Compound  Space group  Case  Functional  Remark  Result  observed
Sc2LiAgTe4  Ima2, #46  -  WC  doubtful: it includes the strain energy of another functional's geometry  ΔEf -0.96 eV atom⁻¹  -
C12H14Cl2N2O8  P-1  -  HSE06+D3  -  atomic volume 10.1 A^3/atom  volume = 10.17 Å³/atom (120 K, diffraction)
Zr2Pt2GaBi  I-42d, #122  biaxial ε∥ = -1%, (110) plane  HSE06  -  a-axis length 6.332 Å; c-axis lattice parameter 12.51 Å; volumetric mass density 11.28 g/cc; nearest-neighbor distance averaged over all atoms 2.665 Å; shortest Zr nearest-neighbour distance 2.633 Å; maximum first-shell Zr–neighbour separation r_max 3.225 Å  -
Al7P2N3Sb2  Cm, #8  -  PET-MAD-S 1.6 (machine-learned potential)  -  GH 54.62 GPa; modulus of elasticity (Hill average) 139.0 GPa; Poisson's ratio (Voigt–Reuss–Hill average) 0.273; polycrystalline longitudinal elastic wave velocity vl 6.822 km/s; S-wave velocity of the polycrystalline material 3.815 km/s; ΘD (elastic) 492.2 K  -
Cr5Ge3  I4/mcm, #140  -  r²SCAN  -  atomic volume 12.4 A^3/atom  -
Ge9Si  I-4, #82  -  PBEsol  -  ΔEf 0.00 eV atom⁻¹  -
Ti6Co5Ir  Immm, #71  -  HSE06  -  density of states within about 0.4 eV of the Fermi energy 0.385 states/eV per atom; near-EF spin polarization 58.92 %; largest on-site spin moment 1.786 μ_B  -
PtAg  R-3m, #166  under 2.5 GPa  PBEsol  -  density of states within about 0.2 eV of the Fermi energy 0.700 states/eV per atom; average band velocity magnitude at EF 5.141 10⁵ m/s  -
Nb2Cr3Mo4  P-3m1  -  MACE-MPA-0 (machine-learned potential)  -  minimum optical phonon frequency ω_min at the Γ point (imaginary modes negative) 128.1 cm^-1  -
CrRuFe2  P4/mmm  +0.8% uniaxial strain along [110]  PBEsol  doubtful  a-axis length 3.562 Å; c-axis lattice parameter 3.603 Å; volumetric mass density 9.619 g/cc; nearest-neighbor distance averaged over all atoms 2.508 Å; shortest Fe nearest-neighbour distance 2.508 Å; maximum first-shell Fe–neighbour separation r_max 2.533 Å  -
ScRu2As2  I4/mmm, #139  -  OFR2  -  ΔEf -0.56 eV atom⁻¹  -
Ag5Sn3  C2/m, #12  -  PET-OMAD-S (machine-learned potential)  -  GH 8.51 GPa; modulus of elasticity (Hill average) 24.59 GPa; Poisson's ratio (Voigt–Reuss–Hill average) 0.445; polycrystalline longitudinal elastic wave velocity vl 3.011 km/s; S-wave velocity of the polycrystalline material 0.952 km/s; ΘD (elastic) 119.3 K  -